Simulation summary

Calculations on Tl₅ScO₄ [P2₁/m, monoclinic] with r2SCAN+rVV10 yield a calculated energy gap of 1.32 eV.

In the lab, LiSrAs (Pnma) shows a volume of 23.13 Å³/atom (295 K, diffraction). With DFT (r2SCAN), we obtain for LiSrAs [Pnma, orthorhombic] an atomic volume of 23.2 Å^3/atom.

Calculations on Mg2NiSi [P63/mmc] with DFT (r2SCAN) yield a ρ of 3.49 g/cm3, a decomposition energy (negative if stable) of 179 meV/atom, a cohesive energy of 3.35 eV per atom and a DOS at the Fermi level of 0.34 per eV per atom.

With r2SCAN+rVV10, we obtain for Cs₂HgNiCl₆ [I4/mmm, tetragonal] an E_form of -1.50 eV per atom.

Calculations on SrSb₂ [P2₁/m, monoclinic] with r2SCAN+rVV10 yield a modulus of rigidity of 21 GPa and an E-modulus of 53 GPa.

With DFT (r2SCAN), we obtain for LiNiFeO4 [Imma] a ρ of 4.68 g/cm3, a decomposition energy (negative if stable) of 88 meV/atom and a cohesive energy of 4.63 eV per atom.

With r2SCAN+rVV10, we obtain for CsCaBi [P4/nmm, tetragonal] a ρ of 4.76 g/cm3, a decomposition energy (negative if stable) of -99 meV/atom and a cohesive energy of 2.77 eV per atom.

With DFT (r2SCAN), we obtain for CaCu5-type LaCu₅ [P6/mmm, hexagonal] a modulus of rigidity of 31 GPa and an E-modulus of 84 GPa.

Experiment gives MnSO4 (Cmcm) an ordered moment of 4.8 μB (for Mn, 4.2 K, neutron powder diffraction). With r2SCAN+U, we obtain for MnSO4 [I41/amd] a largest site-resolved magnetic moment of 4.41 μ_B, a spontaneous magnetization of 0.00 T and an energy change from FM to the most stable non-FM ordering of -3 meV per magnetic atom.

Calculations on Cs10Cu9Br6Cl14 [Cmm2] with DFT (r2SCAN) yield a ρ of 3.46 g/cm3, a decomposition energy (negative if stable) of 29 meV/atom and a cohesive energy of 3.15 eV per atom.

Experiment gives CrVO4 (Cmcm) a volume of 11.38 Å³/atom (diffraction). With r2SCAN+U, we obtain for chromium vanadate [Pnma, orthorhombic] an atomic volume of 11.5 Å^3/atom.

With r2SCAN+rVV10, we obtain for BiPoCl [P3m1, trigonal] a ρ of 7.48 g/cm3, a decomposition energy (negative if stable) of -35 meV/atom and a cohesive energy of 2.77 eV per atom.

Calculations on BaHfF6 [R-3] with hybrid DFT (HSE06) yield a calculated energy gap of 9.74 eV.

With DFT (r2SCAN), we obtain for ZrFe3CoP2 [R3m] an atomic volume of 13.0 Å^3/atom.

Calculations on PaNSe [R-3m] with r2SCAN+rVV10 yield a net magnetization of 0.00 μB per atom.

When BiF3 (cubic, Fm-3m) is measured, the density is 8.3 g/cm³ (298 K). When BiF3 (phase not stated) is measured, the cohesive energy is 3.47 eV per atom (heats of formation). Calculations on bismuth trifluoride [R3̄c, rhombohedral] with r2SCAN+rVV10 yield a ρ of 6.22 g/cm3, a decomposition energy (negative if stable) of 157 meV/atom and a cohesive energy of 3.79 eV per atom.

Experiment gives TlReO4 (phase not stated) a density of 6.89 g/cm³. Calculations on TlReO4 [I41/a] with DFT (r2SCAN) yield a ρ of 6.90 g/cm3 and a cohesive energy of 5.16 eV per atom.

Measurements on NbO2F (alloy, Pm-3m) find a band gap of 3.29 eV (UV-vis diffuse reflectance). With DD-r2SCANH with spin-orbit coupling, we obtain for niobium dioxyfluoride [P3₁21, trigonal] a calculated energy gap of 4.94 eV.

Calculations on ScNi₂H₆ [P6₃/mcm, hexagonal] (ISPIN = 1) with DFT (r2SCAN) yield an atomic volume of 6.9 Å^3/atom.

Calculations on Fe₂BeB₂ [Cmmm, orthorhombic] with DFT (r2SCAN) yield a net magnetization of 0.00 μB per atom.

Calculations on NaTlS [P2₁/m, monoclinic] with r2SCAN+rVV10 yield an atomic volume of 25.2 Å^3/atom.

With PBEsol+DMFT at 600 K with a fixed double counting, paramagnetic, we obtain for NbMnGa [P6̄2m, hexagonal] (double counting: fixed, kelvin: 600) a paramagnetic DMFT band gap of 0.0 eV, a maximum persistent local magnetic moment along one axis in the paramagnetic state (DMFT) of 2.5 μ_B and a maximum instantaneous local moment along a single axis (DMFT) of 3.01 μ_B.

When Fe3C (Pnma) is measured, the saturation magnetisation is 1.495 T. Calculations on epsilon carbide (Fe₃C) with DFT (r2SCAN) yield a largest site-resolved magnetic moment of 2.31 μ_B, a spontaneous magnetization of 2.00 T, a magnitude of the spin polarisation P at the Fermi energy of 45 % and an energy change from FM to the most stable non-FM ordering of 27 meV per magnetic atom.

Experimentally, CrBe2 (P63/mmc) has a density of 4.245 g/cm³ (X-ray density). Calculations on CrBe₂ [P6₃/mmc, hexagonal] with DFT (r2SCAN) yield a ρ of 4.09 g/cm3 and a cohesive energy of 3.96 eV per atom.